1. cubic Ba2 O6 Sn1 Zr1 in Fm-3m: SevenNet-0 (machine-learned potential) volume per atom 15.0 Å3/atom
2. tetragonal Ba6 Ge1 O10 Si1 in I-42m, +1% biaxial strain in the (110) plane: MACE-MPA-0 (machine-learned potential) volume per atom 18.1 Å3/atom
3. hexagonal Al1 C2 Sb1 Ti4 in P-6m2: PET-MAD-S 1.6 (machine-learned potential) volume per atom 14.4 Å3/atom
4. In3GaP4 in Pmm2, +3% biaxial strain in the (001) plane: PET-MAD-S 1.6 (machine-learned potential) volume per atom 24.9 Å3/atom
5. Co3PdSi4 in R3: PBEsol volume per atom 11.4 Å3/atom
6. Nb (niobium metal): r2SCAN volume per atom 18.3 Å3/atom; vs experiment: volume 18.07 Å³/atom (diffraction)
7. cubic Rb3Bi in Fm-3m, -0.75% uniaxial strain along [111]: SCAN volume per atom 44.9 Å3/atom
8. monoclinic O4 Ru1 Ti1 in P2_1/c, at 2.5 GPa: PBEsol volume per atom 9.4 Å3/atom
9. Ta in Im-3m: WC volume per atom 17.8 Å3/atom; vs experiment: volume 18.01 Å³/atom (diffraction)
10. monoclinic S (sulphur) in C2/m, at 4.5 GPa: PBEsol volume per atom 15.9 Å3/atom; vs experiment: S (Fddd) at ambient pressure: volume 26.15 Å³/atom (293 K, diffraction)
11. CdHgSeTe in R3m: PBE volume per atom 33.3 Å3/atom
12. tetragonal Ba1 Hf2 O6 Sr1 in P4/mmm, +3% biaxial strain in the (110) plane: PBEsol volume per atom 14.6 Å3/atom
13. Ga3AlAs2Bi2 in Pm, +2% biaxial strain in the (001) plane: PBE volume per atom 29.2 Å3/atom
14. 2H-silver aluminum oxide, +3% biaxial strain in the (0001) plane: WC volume per atom 11.7 Å3/atom; vs experiment: unstrained AgAlO2 (P63/mmc): volume 11.09 Å³/atom (diffraction)
15. monoclinic Al8 Ba1 Zr1 in C2/m, +3.6% uniaxial strain along [010]: PBEsol volume per atom 20.6 Å3/atom
16. orthorhombic Ge5 Si1 Sn4 in Imm2, -1.5% biaxial strain in the (001) plane: LDA volume per atom 25.4 Å3/atom
17. trigonal As1 B2 In1 Sb2 in P3m1, at 6 GPa: r2SCAN volume per atom 20.1 Å3/atom
18. cubic potassium bismuthide: SCAN volume per atom 39.6 Å3/atom; vs experiment: K3Bi (P63/mmc): volume 45.17 Å³/atom (diffraction)
19. orthorhombic Al1 Cu2 Ga1 O4 in Imm2, +1% biaxial strain in the (001) plane: r2SCAN volume per atom 10.6 Å3/atom
20. monoclinic Al1 Ga4 In1 P6 in Cm, +1.5% biaxial strain in the (100) plane: PET-OMAD-S (machine-learned potential) volume per atom 21.4 Å3/atom
21. rhombohedral Al1 As3 In3 Sb1 in R3m: PBE+D3 volume per atom 29.2 Å3/atom
22. trigonal Cl1 In2 N1 in P3m1: rVV10 volume per atom 24.2 Å3/atom
23. tetragonal Cu3 Ni1 Ru1 in I4mm, -2.4% biaxial strain in the (110) plane: r2SCAN volume per atom 11.6 Å3/atom
24. monoclinic Ge1 Si3 Ti2 Zr2 in Pm, -1.2% biaxial strain in the (100) plane: PBE volume per atom 16.5 Å3/atom